{"compound": "HfSiSe4", "space_group": "I4_1/amd", "method": "DFT-PBEsol", "volume [Å³/atom]": 24}
{"compound": "Pt-Cu-Al compound PtCuAl3", "space_group": "P3m1", "method": "DFT-r2SCAN", "volume [Å³/atom]": 15}
{"compound": "CdCuP", "space_group": "P63/mmc", "method": "DFT-PBEsol", "volume [Å³/atom]": 17}
{"compound": "Ta-V compound TaV3", "space_group": "Fm-3m", "method": "DFT (LDA)", "volume [Å³/atom]": 14}
{"compound": "AlB2-type tantalum diboride", "system": "-1.2% uniaxial strain along [11-20]", "method": "DFT-r2SCAN", "volume [Å³/atom]": 9, "experiment": "unstrained TaB2 (P6/mmm): volume 8.81 Å³/atom (diffraction)"}
{"compound": "magnesium cadmium telluride MgCdTe2", "space_group": "P-4m2", "method": "PET-MAD-S 1.6 (machine-learned potential)", "volume [Å³/atom]": 34}
{"compound": "zincblende gallium phosphide", "space_group": "F-43m", "method": "DFT-PBE", "volume [Å³/atom]": 21, "experiment": "volume 20.24 Å³/atom (diffraction)"}
{"compound": "cesium potassium chloride CsK3Cl4", "space_group": "Pm-3m", "method": "DFT-PBE", "volume [Å³/atom]": 36}
{"compound": "Li3Sb (lithium antimonide)", "space_group": "Fm-3m", "system": "-0.8% uniaxial strain along [110]", "method": "MACE-MPA-0 (machine-learned potential)", "volume [Å³/atom]": 18, "experiment": "unstrained Li3Sb (Fm-3m): volume 17.64 Å³/atom (diffraction)"}
{"compound": "Al2PAs", "space_group": "P-4m2", "method": "DFT-PBEsol", "volume [Å³/atom]": 22}
{"compound": "B2AlN3", "space_group": "P3m1", "method": "DFT-PBE", "volume [Å³/atom]": 8}
{"compound": "Ga3P2Sb", "space_group": "I-4m2", "method": "PET-OMat-S (machine-learned potential)", "volume [Å³/atom]": 24}